Simulation summary

When NbW$_3$S$_7$Se (P3m1) is calculated with GFN1-xTB (tight binding) (remark: without LO-TO splitting), the highest-frequency Γ mode without LO–TO splitting is 439 1/cm.
When tetragonal hafnium oxide (at p = 8 GPa) is calculated with r2SCAN meta-GGA (remark: without LO-TO splitting), the highest-frequency Γ mode without LO–TO splitting is 697 1/cm. In the lab, HfO2 (monoclinic, P21/c) at ambient pressure shows a highest zone-centre phonon of 774 cm⁻¹ (highest Raman-active mode, Raman spectroscopy).
We ran GGA-PBEsol on Ag$_2$Cu$_2$SeTe (P4mm) (remark: without LO-TO splitting) and found that its highest-frequency Γ mode without LO–TO splitting is 166 1/cm.
We ran GGA-PBE on SnSiGe$_2$ (P$\bar{4}$m2) (remark: without LO-TO splitting) and found that its highest-frequency Γ mode without LO–TO splitting is 352 1/cm.
When HfMoCN (P3m1) is calculated with GGA-PBEsol (remark: without LO-TO splitting), the highest-frequency Γ mode without LO–TO splitting is 720 1/cm.
When SiGe (R$\bar{3}$m) (+3% strain applied along the [11$\bar{2}$0] axis) is calculated with Tersoff (force field) (remark: without LO-TO splitting), the highest-frequency Γ mode without LO–TO splitting is 498 1/cm. When Si0.5Ge0.5 (diamond-type random alloy, Fd-3m) is measured, the highest zone-centre phonon is 490 cm⁻¹ (film, 300 K, Raman scattering).
When TaCo$_2$Ag (Fm$\bar{3}$m) is calculated with PET-OMat-S (machine-learned potential) (remark: without LO-TO splitting), the highest-frequency Γ mode without LO–TO splitting is 226 1/cm.
When CdPbO$_2$ (P4mm) is calculated with r²SCAN+rVV10 (remark: without LO-TO splitting), the highest-frequency Γ mode without LO–TO splitting is 492 1/cm.
We ran DFT-LDA on AlBNP (P3m1) (biaxial ε$_∥$ = +2%, (0001) plane) (remark: without LO-TO splitting) and found that its highest-frequency Γ mode without LO–TO splitting is 855 1/cm.
When RuRhAl$_2$ (P4/mmm) (-2% strain applied along the [110] axis) is calculated with MACE-MPA-0 (machine-learned potential) (remark: without LO-TO splitting), the highest-frequency Γ mode without LO–TO splitting is 363 1/cm.
We ran GGA-PBE on rutile SnO2 (P42/mnm) (+0.75% shear strain between [100] and [001]) (remark: without LO-TO splitting) and found that its highest-frequency Γ mode without LO–TO splitting is 708 1/cm. Experimentally, unstrained SnO2 (rutile, P42/mnm) has a highest zone-centre phonon of 779.5 cm⁻¹ (powder, 80 K, Raman spectroscopy).
When Ni$_6$MoSi$_6$ (P6/mmm) is calculated with GGA-PBE (remark: without LO-TO splitting), the highest-frequency Γ mode without LO–TO splitting is 459 1/cm.